First-principles data

## NaH2N [P2_1/m]
GW (G₀W₀@HSE06) results
theoretical min. direct gap: 5.240 eV

## LaVO4 [I4_1/a]
HSE results
theoretical min. direct gap: 4.806 eV

## wurtzite BeO [P6_3mc]
LDA results
theoretical min. direct gap: 7.694 eV
measured: band gap = 10.6 eV

## Zr3S4Se2 [C2/m], on the lattice of Sn3S4Se2
HSE06+D3(BJ) results
theoretical min. direct gap: 1.397 eV

## Ba2CaWO6 [C2/m], +1% [001] uniaxial strain
DD-r2SCANH results
theoretical min. direct gap: 5.294 eV
measured: unstrained Ba2CaWO6 (I4/m): optical gap = 3.6 eV (at room temperature, from the onset of optical absorption)

## WMoS4 [Amm2]
LDA results
theoretical min. direct gap: 1.610 eV
measured: Mo0.5W0.5S2 (alloy, 2H, P63/mmc): smallest direct gap = 1.94 eV (80 K, reflectance spectroscopy)

## InAl3P2As2 [P-4m2], +1% [110] uniaxial strain
DD-RSH-CAM results
theoretical min. direct gap: 2.014 eV

## Cd4Hg2SSe5 [P3m1]
HSE results
theoretical min. direct gap: 0.796 eV

## In4Ga3P3As4 [R3m], [0001] axis strained by +3%, remaining dimensions unchanged
HSE results
theoretical min. direct gap: 0.429 eV
strain energy per atom: 9.311 meV per atom
uniaxial normal stress (compression negative): 3.906 GPa

## In2Ga2AsP3 [P3m1]
CAM-B3LYP results
theoretical min. direct gap: 3.344 eV

## CdInGaSe2Te2 [C2]
HSEsol results
theoretical min. direct gap: 1.753 eV

## LaRhH6 [R-3m]
HSE results
theoretical min. direct gap: 3.242 eV
hole eff. mass (directional harmonic avg.): 0.365 m0
G_VRH: 46.60 GPa
E_Hill: 114.4 GPa
second-order elastic constant C11: 149.5 GPa
second-order elastic constant C12: 38.55 GPa

## NaPbIrH6 [P3m1]
MN15-L results
theoretical min. direct gap: 2.729 eV

## LiBaOH [P4/nmm]
HSE results
theoretical min. direct gap: 3.341 eV

## inverse spinel MgGa2O4 [Imma]
AM05 results
theoretical min. direct gap: 2.777 eV

## LiLaRhSb [F-43m]
mBEEF results
theoretical min. direct gap: 1.095 eV

## Zn3Se2Te [Imm2], (001) in-plane biaxial strain of +1.5%
MS2 results
theoretical min. direct gap: 1.347 eV

## In2Al2Sb3As [R3m]
rSCAN results
remark: doubtful: the gap is so narrow that the bands may be crossed or inverted
theoretical min. direct gap: 0.116 eV

## K2MgH3F [Immm], at p = 6 GPa
HSE results
theoretical min. direct gap: 5.385 eV

## RbPBr6 [C2/m]
MS1 results
theoretical min. direct gap: 1.182 eV

## Ga4Al2BAs7 [R3m]
WC results
theoretical min. direct gap: 0.151 eV

## ScHfNO2 [I2_12_12_1]
LDA results
theoretical min. direct gap: 2.569 eV

## CaMgS2 [Cmcm]
DSH results
theoretical min. direct gap: 4.682 eV

## B4PAsSb2 [Amm2], (010) in-plane biaxial strain of +0.75%
vdW-DF3-opt2 results
theoretical min. direct gap: 0.746 eV